Compound & Symmetry & Method & Mean atomic volume [Å^3/atom] & experiment \\
\hline
niobium monoxide & R-3m, no. 166 & r2SCAN+SOC & 10.9 & NbO (Pm-3m): volume 12.44 Å³/atom (diffraction) \\
KAgAcScSe4 & P2/m & r2SCAN+SOC & 27.5 & - \\
calcium zinc oxysulfide & P63mc, no. 186 & DFT-PBEsol & 17.0 & - \\
Rh5Sc & Cmmm, no. 65 & DFT-PBEsol & 14.2 & - \\